gray selenium, neutral lattice vacancy, 27-atom host supercell, chemical potentials taken from the elemental phases
functional: PBE+D3(BJ)
remark: doubtful: it includes the strain energy of another functional's geometry
formation energy: 1.43 eV

Li4Ag4S3O (space group Imm2)
functional: SevenNet-0 (machine-learned potential)
bulk modulus: 36 GPa

ordered In0.4Al0.6As0.6P0.4 (space group Imm2, orthorhombic)
functional: GGA-PBEsol
volume: 23.7 Å³/atom

Ge2Hf3 (space group P4/mbm, tetragonal), Nb atom occupying a Hf lattice site (4-fold site), on 1 of 18 sublattice sites
functional: GGA-PBEsol
remark: doubtful: it includes the strain energy of another functional's geometry
substitution energy: 0.18 eV

ε-indium monoselenide
functional: PBE+D3(BJ)
formation energy: -0.48 eV/atom
experiment: InSe (R3m): formation enthalpy -118 kJ/mol (at 298 K)

ordered Hf0.5Zr0.5O2(010) surface (space group P2_1/m, monoclinic), 3.6 Å thick
functional: GGA-PBEsol
electron affinity: 2.49 eV

zirconium carbosulfide MAX phase, N atom occupying a S lattice site, on 1 of 8 sublattice sites
functional: r²SCAN
substitution energy: 1.70 eV

rutile titanium dioxide, neutral vacant Ti site, O-rich case, periodic cell with 24 atoms
functional: GGA-PBEsol
remark: doubtful
formation energy: 5.66 eV

ordered Al0.5Ga1.5O3 (space group Cm, monoclinic)
functional: MACE-MPA-0 (machine-learned potential)
volume: 10.5 Å³/atom

Ga2SSeTe (space group Cc, monoclinic)
functional: GGA-PBE
volume: 27.3 Å³/atom

β-silicon nitride(0001) surface, 5.8 Å thick
functional: DFT-LDA
ionization potential: 6.35 eV

platinum diantimonide(11-20) surface (space group P-3m1, trigonal), 7.9 Å thick
functional: GGA-PBEsol
surface energy: 0.97 J/m2